{"formula": "C49 TiSi2", "xc": "HSE06", "near-Fermi-level density of states (DOS, window half-width ≈ 0.2 eV) [states/eV per atom]": 0.193}
{"formula": "S", "sg": "I4/mmm, no. 139", "xc": "LDA", "remark": "without LO-TO splitting", "highest Γ-point phonon frequency [cm-1]": 732, "measured": "S (orthorhombic (rhombic), Fddd): highest zone-centre phonon = 477 cm⁻¹ (100 K, Raman-active Ag internal mode, Raman scattering)"}
{"formula": "W3CrO12", "sg": "Cm, no. 8", "case": "+3% equibiaxial strain in (001)", "xc": "r2SCAN", "distance from tungsten to the furthest atom in its first coordination sphere [Å]": 2.296, "out-of-plane strain ε⊥ for the (001) orientation [%]": -2.941}
{"formula": "ordered Zr0.5Ti0.5Se2", "sg": "P2/m, no. 10", "case": "-2% equibiaxial strain in (001)", "xc": "rVV10", "mean atomic volume [A^3/atom]": 23.5, "measured": "unstrained Zr0.5Ti0.5Se2 (P2/m): volume = 23.13 Å³/atom (diffraction)"}
{"formula": "LiHfRhSn", "sg": "F-43m, no. 216", "xc": "M06-SX", "computed smallest valence-to-conduction band gap at the same k-point [eV]": 2.501, "directionally averaged hole effective mass (harmonic mean) [m_e]": 0.496}
{"formula": "VPt3Se6Te2", "sg": "P3m1, no. 156", "xc": "r2SCAN", "spin polarization around the Fermi energy [%]": 52.64, "maximum local spin moment [Bohr magnetons]": 1.870}
{"formula": "MoO2", "sg": "Pbcn, no. 60", "xc": "r2SCAN", "mean atomic volume [A^3/atom]": 10.8, "measured": "MoO2 (P21/c): volume = 10.83 Å³/atom (diffraction)"}
{"formula": "BaTi2O5", "sg": "C2/m, no. 12", "case": "at a pressure of 8 GPa", "xc": "MACE-MPA-0 (machine-learned potential)", "mean atomic volume [A^3/atom]": 12.4, "measured": "BaTi2O5 (C2/m) at ambient pressure: volume = 12.68 Å³/atom (diffraction)"}
{"formula": "LaLuAl2O6", "sg": "P-3m1", "xc": "LDA", "computed smallest valence-to-conduction band gap at the same k-point [eV]": 3.653}
{"formula": "Rh3Al4", "sg": "R-3m, no. 166", "xc": "SevenNet-l3i5 (machine-learned potential)", "remark": "without LO-TO splitting", "highest Γ-point phonon frequency [cm-1]": 329}
{"formula": "Br", "sg": "Pbcm, no. 57", "xc": "r2SCAN+D3(BJ)", "directionally averaged hole effective mass (harmonic mean) [m_e]": 2.114}
{"formula": "Ni4GaSn2Sb", "sg": "I4/mmm, no. 139", "xc": "r2SCAN+rVV10", "near-Fermi-level density of states (DOS, window half-width ≈ 0.2 eV) [states/eV per atom]": 0.633}
{"formula": "Sr3Ag2Zn2Sb4", "sg": "P-3m1, no. 164", "case": "applied [1-100]–[0001] shear of +6.75%", "xc": "r2SCAN", "mean nearest-neighbour (NN) spacing [Å]": 2.914, "minimum first-shell distance around Sr [Å]": 3.360, "distance from strontium to the furthest atom in its first coordination sphere [Å]": 3.877}
{"formula": "ordered ZrS0.5Te1.5", "sg": "Pm, no. 6", "case": "lattice parameters set to Ti2STe3 values", "xc": "HSE06", "near-Fermi-level density of states (DOS, window half-width ≈ 0.2 eV) [states/eV per atom]": 0.192}
{"formula": "AlSCl", "sg": "R3m, no. 160", "xc": "HSE06+D3", "a-axis lattice constant [Å]": 3.625, "c [Å]": 18.85, "ρ [g/cm³]": 2.193, "mean nearest-neighbour (NN) spacing [Å]": 2.151, "minimum first-shell distance around Al [Å]": 2.076, "distance from aluminum to the furthest atom in its first coordination sphere [Å]": 2.300, "measured": "AlSCl (orthorhombic): density = 1.87 g/cm³"}
{"formula": "Au6ZnGa", "sg": "Cmmm", "xc": "r2SCAN", "near-Fermi-level density of states (DOS, window half-width ≈ 0.2 eV) [states/eV per atom]": 0.277}
{"formula": "HfZrPt2AlBi", "sg": "I-4, no. 82", "case": "under uniaxial strain of -1% in the [001] direction", "xc": "PBEsol", "mean atomic volume [A^3/atom]": 20.8}
{"formula": "C7H8S", "sg": "P2_1, no. 4", "xc": "HSE06+BSE", "lowest direct exciton binding energy [eV]": 1.394, "n(589 nm) with excitonic effects": 1.825}
{"formula": "TaSn3S7Te", "sg": "P3m1, no. 156", "xc": "r2SCAN+rVV10", "remark": "doubtful: it includes the strain energy of another functional's geometry", "enthalpy of formation [eV per atom]": -0.43}
{"formula": "AgSbS16F6", "sg": "C2/c, no. 15", "xc": "r2SCAN+D3(BJ)", "min. optical phonon freq. at Γ (imag. as negative) [cm-1]": 24.21}
{"formula": "WFe2Ni", "sg": "P4/mmm, no. 123", "xc": "LDA", "remark": "doubtful", "enthalpy of formation [eV per atom]": -0.12}
{"formula": "Ga2Te5", "sg": "I4/m", "case": "+2% uniaxial strain along [100]", "xc": "mBJ", "remark": "doubtful", "directionally averaged hole effective mass (harmonic mean) [m_e]": 0.514}
{"formula": "Ga6AlPSb6", "sg": "Imm2, no. 44", "case": "-2% equibiaxial strain in (001)", "xc": "PBEsol", "computed smallest valence-to-conduction band gap at the same k-point [eV]": 0.270}
{"formula": "Cd4MnSe4Te", "sg": "I-4, no. 82", "xc": "PBEsol+SOC", "net magnetic moment μ [μ_B/atom]": 0.50}